1. scheelite-type BaWO4 [I41/a], started as I41/a: HSE06 calculated band gap 6.26 eV
2. K₂TlPO₄ [Imm2, #44]: evGW@r2SCAN calculated band gap 6.49 eV
3. ZrSeTe [F-43m]: LDA calculated band gap 0.00 eV
4. Bi₂O₂Se [I4/mmm, #139]: HSE06 calculated band gap 1.15 eV
5. ordered Mg₀.₅Cd₀.₅Te [P4̄m2, #115], -1.5% biaxial strain in the (001) plane: HSE06 calculated band gap 2.31 eV
6. W₃Ti [Ama2, #40]: optB88-vdW calculated band gap 0.00 eV
7. Heusler FeCo₂Ge [Fm3̄m, #225], -0.8% uniaxial strain along [111]: LDA calculated band gap 0.00 eV
8. TiW [P4/nmm]: PBEsol+DMFT calculated band gap 0.00 eV
9. MgPtSn [F-43m]: WC calculated band gap 0.00 eV
10. Mg2Mn5STe6 [R3m], on the lattice of Mg2Zn5STe6: HSE06 calculated band gap 1.24 eV
11. Ti₂TaRh₃ [P4/mmm, #123]: HSE06 calculated band gap 0.00 eV
12. TiZrTaSe₆ [P3m1, #156], -0.75% biaxial strain in the (0001) plane: HSE06 calculated band gap 0.00 eV
13. SrPbO3 [R-3], on the lattice of BaPbO3: HISS+SOC calculated band gap 3.28 eV [lab value: unstrained SrPbO3 (Pnma): band gap 1.76 eV (optical)]
14. Sc₄Al₃ [P6/mmm, #191]: PBEsol calculated band gap 0.00 eV
15. LaCo₂B₂ [I4/mmm, #139], at 12 GPa: PBEsol calculated band gap 0.00 eV [lab value: LaCo2B2 (I4/mmm) at ambient pressure: band gap 0 eV (metallic, no gap)]
16. Sc₃Co₆ZnIn₂ [C2/m, #12]: AM05 calculated band gap 0.00 eV
17. ordered MoS₀.₂₅Se₁.₇₅ [P3m1, #156]: HSE06 calculated band gap 0.00 eV
18. Pb₄O₂F₂IBr [Cmm2, #35]: HSE06 calculated band gap 3.12 eV
19. Mg2CdTe3 [Cmc21]: SOGGA11-X calculated band gap 4.31 eV
20. Cu₂ZnZrS₂Te₂ [Fmm2, #42], at 4 GPa: HISS calculated band gap 1.97 eV
21. NaTe [R3m, #160]: M06-2X calculated band gap 3.25 eV
22. MgCd5Ir4Ag2 [I4/mmm]: LDA calculated band gap 0.00 eV
23. RhPdCuAl [F-43m], at 3 GPa: HSE06 calculated band gap 0.00 eV
24. TiV₂Mn₃ [P4/mmm, #123]: optB88-vdW (remark: doubtful) calculated band gap 0.00 eV
25. cadmoselite (CdSe), at 2 GPa: DD-RSH-CAM calculated band gap 1.83 eV [lab value: CdSe (hexagonal, P63mc) at ambient pressure: band gap 1.7 eV]
26. Cs₂SrCaH₆ [Fm3̄m, #225]: DD-RSH-CAM calculated band gap 5.30 eV
27. CaLa₂Te₃ [P3̄m1, #164]: HSE06 calculated band gap 0.00 eV
28. HfSnS2Se2 [P-3m1], -1.5% biaxial strain in the (0001) plane: r2SCAN+D3(BJ) calculated band gap 0.34 eV
29. KNa₂BiBr₆ [R3, #146], +0.8% biaxial strain in the (0001) plane: HSE06 calculated band gap 4.50 eV
30. Ba₂SrWO₆ [Fm3̄m, #225]: HSEsol calculated band gap 4.26 eV
31. ZnCdSSe [Pmc2₁, #26]: evGW0@r2SCAN calculated band gap 2.54 eV [lab value: Cd0.5Zn0.5S0.5Se0.5 (wurtzite, P63mc): band gap 2.45 eV (film, 300 K, optical transmission)]
32. BaCaAuP [F4̄3m, #216]: SCAN calculated band gap 0.75 eV